Calculated properties

formula, symmetry, system, functional, remark, calculated band gap [eV], experimental value
Cs4TlBr5, #79, "+1% equibiaxial strain in (001), other strain components zero", HLE16, -, 5.39, -
ordered Zr2.5Ti0.5Sn, #139, -, LAK, -, 0.00, -
rock-salt AgCl, #225, -, LDA, -, 0.61, "band gap 3.25 eV (NaCl structure, indirect, at low temperature)"
Cs3TaO2S2, Imm2, -, EV93, -, 3.41, -
Cu2CdSiS4, #121, -, r2SCAN, -, 1.40, "Cu2CdSiS4 (wurtz-stannite, Pmn21): band gap 2.45 eV (300 K, indirect)"
NbRh4Al5, #123, in the NbNi4Al5 lattice, HSE06, -, 0.00, -
Ti3C2Ge, P63/mmc, -1.6% biaxial strain in the (0001) plane, AM05, -, 0.00, "unstrained Ti3C2Ge (MAX phase, P63/mmc): band gap 0 eV (a metal, no gap)"
In3AlAs2Sb2, P3m1, -, r²SCAN+D4, -, 0.00, -
CdZn4Se2Te3, R3m, -, HSE06, -, 1.12, -
Heusler ZrNi2Sn, -, in the NbNi2Sn lattice, optB86b-vdW, -, 0.00, "unstrained ZrNi2Sn (Heusler, Fm-3m): band gap 0 eV (a metal, no gap)"
Na2GeN2, I4/mmm, -1.5% biaxial strain in the (100) plane, HSEsol, -, 1.39, -
ScY3Ga2N6, #156, -, r2SCAN, -, 1.24, -
CoPd3, #139, -, r2SCAN, -, 0.00, -
SrSbNO2, #46, -, HSE06, -, 1.03, -
CdZn2S2Se, #44, -, r2SCAN, -, 1.71, -
Sc3ZnC, #221, -, TASK, -, 0.00, -
PtNi2Si4, R-3m, at 6 GPa, HSE06, -, 0.00, -
HgSe, #12, -, HSE06, doubtful, 0.44, HgSe (F-43m): band gap 0.0 eV (zero-gap material)
Mg3Y6Cu2Ni, Cmmm, +0.5% biaxial strain in the (010) plane, r²SCAN+rVV10, -, 0.00, -
ordered Ga0.25Al0.75N, #215, -, B3LYP, -, 5.30, "Ga0.25Al0.75N (alloy, wurtzite, P63mc): band gap 5.25 eV (film, 300 K, deep-UV photoluminescence)"
Ti4CuZn, #123, -, PBEsol+DMFT, -, 0.00, -
PtLiZn, #107, in the PtAuZn lattice, HSE06, -, 0.00, -
TiZrGe, #129, -, LDA, -, 0.00, -
NaCl-type CdS, -, +1% (001) biaxial strain, SCAN+rVV10, -, 0.53, unstrained CdS (P63mc): band gap 2.4 eV (bulk)
Be2Si2BiSb3, C2, -, rev-vdW-DF2, -, 0.37, -
Zr6Ta3Ir2Rh, #65, +0.75% (100) biaxial strain, HSE06, -, 0.00, -
InNbS4, #13, -, LDA, -, 0.00, -
Li2RuZnC6N6, #225, -, revPBE0, -, 4.56, -
Nb3C2, #160, in the Zr3C2 lattice, HSE06, -, 0.00, -
Hf3NbN4, #25, -, HSE06, -, 0.00, -
ZnAsS3, #12, -, PBEsol+D3(BJ), -, 1.23, -
CaYAsS, #160, in the CaYPS lattice, rSCAN, -, 0.54, -